| Compound | Symmetry | Case | measured | Theory | Remark | Workfunction [eV] |
|---|---|---|---|---|---|---|
| copper | Fm$\bar{3}$m, cubic | (3 3 $\bar{1}$)-oriented surface, unreconstructed (110) vicinal | - | RPBE on rescaled PBEsol geometries | not checked against measurements | 4.26 |
| iridium(111) | Fm$\bar{3}$m, cubic | assuming the surface does not reconstruct | Ir (fcc, Fm-3m): work function = 5.76 eV ((111) face, listed as experimental) | GGA-PBEsol | not checked against measurements | 5.65 |
| tungsten disilicide(112) | I4/mmm, tetragonal | outer planes as cut: Si/Si/W/Si at depths of 0.0/0.7/1.3/2.0 Å, axes: 3.2 × 3.2 × 7.9 Å | WSi2 (I4/mmm): work function = 4.62 eV | RPBE//rev-vdW-DF2 | not checked against measurements | 4.46 |
| Rh(111) with a top layer of composition Rh0.75Cr0.25 | - | - | - | GGA-PBEsol | the added element's arrangement is assumed | 5.15 |
| PtSi | Pnma | (011) surface, outer planes as cut: Pt2/Pt2/Si2/Si2 at depths of 0.0/0.4/1.2/2.2 Å, axes: 5.7 × 3.6 × 6.0 Å | PtSi (Pnma): work function = 5.4 eV (approximate mid-value of reported values) | r²SCAN+rVV10//rev-vdW-DF2 | not checked against measurements | 5.06 |
| bare Pt(111) | - | - | - | RPBE on r²SCAN+rVV10 geometries | - | 5.53 |
| ruthenium aluminide(301) | Pm$\bar{3}$m, cubic | unreconstructed, vicinal to Al-ended (100), second lowest-energy edge termination in PBEsol at midway chemical potentials, whose least coordinated atom is Al with 8 neighbours, with 0.5 fewer Al atoms per period than the crystal and its terraces would have | - | LDA on rescaled PBEsol geometries | not checked against measurements | 4.20 |
| Rh$_{2}$Si(110) | Pnma, orthorhombic | outer planes as cut: Rh/Rh/Rh/Si at depths of 0.0/0.2/0.6/0.8 Å, axes: 5.5 × 3.9 × 7.4 Å | - | RPBE//rev-vdW-DF2 | not checked against measurements | 4.43 |
| cobalt(01$\bar{1}$6) | P6$_{3}$/mmc, hexagonal | unreconstructed (0001) vicinal | Co (phase not stated): work function = 5 eV (typical literature value) | RPBE on rescaled PBEsol geometries | not checked against measurements | 4.35 |
| RuSi | Pm-3m | (211) surface | - | optB88-vdW//rev-vdW-DF2 | not checked against measurements | 4.84 |
| CoSi2 | - | (112) surface, fluorite structure, unreconstructed, terrace ending in a whole Si-Co-Si layer, vicinal to (111), second lowest-energy edge termination in PBEsol at midway chemical potentials, whose least coordinated atom is Si with 5 neighbours, stoichiometric | - | LDA on rescaled PBEsol geometries | not checked against measurements | 5.07 |
| Ti(0001) under 3% of biaxial tension | - | - | - | r²SCAN+rVV10 | - | 3.99 |
| WAl5 | P6322 | (10-11) surface, outer planes as cut: Al/W/Al/Al at depths of 0.0/0.3/0.6/1.0 Å | - | rev-vdW-DF2 | not checked against measurements | 4.22 |
| palladium silicide(20$\bar{2}$1) | P$\bar{6}$2m, hexagonal | outer planes as cut: Pd/Si/Pd/Pd2Si at depths of 0.0/0.1/0.4/0.5 Å | Pd2Si (P-62m): work function = 5.1 eV (approximate mid-value of reported values) | rev-vdW-DF2 | not checked against measurements | 5.06 |
| tungsten | Im$\bar{3}$m, cubic | (3 2 $\bar{1}$)-oriented surface, unreconstructed (110) vicinal | - | GGA-PBEsol | not checked against measurements | 4.52 |
| Mo(110) with a top layer of composition Mo0.75Bi0.25 | - | - | - | GGA-PBEsol | the added element's arrangement is assumed | 4.16 |
| vanadium disilicide(10$\bar{1}$2) | P6$_{2}$22, hexagonal | outer planes as cut: VSi/Si/Si2/Si at depths of 0.0/0.4/0.8/1.3 Å | VSi2 (P6222): work function = 3.2 eV (298 K) | r²SCAN+rVV10//rev-vdW-DF2 | not checked against measurements | 4.59 |
| rhodium silicide(111) | Pnma, orthorhombic | outer planes as cut: Rh/Rh/Si/Rh at depths of 0.0/0.2/1.1/1.2 Å, axes: 5.6 × 3.1 × 6.4 Å | - | optB88-vdW//rev-vdW-DF2 | not checked against measurements | 4.73 |
| Pb | Fm-3m | (9 -1 1) surface, unreconstructed, vicinal to (100) | - | RPBE on rescaled PBEsol geometries | not checked against measurements | 3.59 |
| aluminum(465) | Fm$\bar{3}$m, cubic | unreconstructed (111) vicinal | Al (Fm-3m): work function = 4.25 eV (clean surface in vacuum) | r²SCAN+rVV10 on rescaled PBEsol geometries | not checked against measurements | 4.21 |
| nickel monoaluminide(501) | Pm$\bar{3}$m, cubic | off-axis (100) (Al termination), non-reconstructed, step termination of second-lowest PBEsol energy at midpoint μ, min. coordination 6 at Al, aluminum surplus of 0.5 atoms/period after accounting for bulk and terraces | NiAl (Pm-3m): work function = 4.8 eV (single crystal, (110) face) | GGA-PBEsol | not checked against measurements | 4.10 |
| ZrAl3 | I4/mmm | (001) surface, outer planes as cut: Zr/Al/Al2/Al at depths of 0.0/0.1/2.3/4.4 Å, axes: 4.0 × 4.0 × 17.3 Å | ZrAl3 (phase not stated): work function = 3.31 eV (1400 K, approximate) | RPBE//rev-vdW-DF2 | not checked against measurements | 3.87 |
| VAl3 | I4/mmm | (103) surface, outer planes as cut: Al/Al/V/Al at depths of 0.0/0.6/1.1/1.7 Å, axes: 3.8 × 3.8 × 8.3 Å | - | optB88-vdW//rev-vdW-DF2 | not checked against measurements | 4.49 |
| tantalum trialuminide(103) | I4/mmm, tetragonal | outer planes as cut: Al/Ta/Al/Al at depths of 0.0/0.6/1.1/1.7 Å, axes: 3.8 × 3.8 × 8.6 Å | Al3Ta (phase not stated): work function = 3 eV (1500 K, approximate) | RPBE//rev-vdW-DF2 | not checked against measurements | 4.24 |
| niobium(100) | Im$\bar{3}$m, cubic | surface relaxed with 1×1 periodicity, 16.5 Å slab terminated at a 1.65 Å interplanar gap | work function = 3.95 eV (bcc, single crystal, (100) face, thermionic emission) | r²SCAN | - | 3.49 |
| molybdenum disilicide(110) | - | C11b structure, unreconstructed | - | r²SCAN+rVV10 on rescaled PBEsol geometries | not checked against measurements | 4.17 |
| NiSi | Pnma | (001) surface, outer planes as cut: Si/Ni/Ni/Si at depths of 0.0/0.6/1.3/1.9 Å, axes: 5.2 × 3.4 × 5.6 Å | NiSi (Pnma): work function = 4.82 eV | r²SCAN+rVV10//rev-vdW-DF2 | not checked against measurements | 4.64 |
| Ni2Al3 | P-3m1 | (01-12) surface, axes: 4.0 × 4.0 × 4.9 Å | - | r²SCAN+rVV10//rev-vdW-DF2 | not checked against measurements | 4.81 |
| platinum dialuminide(331) | Fm$\bar{3}$m, cubic | outer planes as cut: Pt/Al/Al/Pt at depths of 0.0/0.3/1.0/1.4 Å | - | rev-vdW-DF2 | not checked against measurements | 4.59 |
| AlPd(100) | P2$_{1}$3, cubic | outer planes as cut: AlPd/AlPd/Al/Pd at depths of 0.0/1.5/2.4/2.5 Å | - | optB88-vdW//rev-vdW-DF2 | not checked against measurements | 4.71 |
| NbSi2 | P6422 | (10-11) surface, outer planes as cut: NbSi/Si/Si2/Si at depths of 0.0/0.5/1.2/1.8 Å | NbSi2 (P6222): work function = 4.19 eV (298 K) | optB88-vdW//rev-vdW-DF2 | not checked against measurements | 4.24 |
| TiSi2 | Fddd | (100) surface, axes: 4.8 × 8.3 × 8.5 Å | TiSi2 (Fddd): work function = 4 eV (approximate mid-value of reported values) | RPBE//rev-vdW-DF2 | not checked against measurements | 3.76 |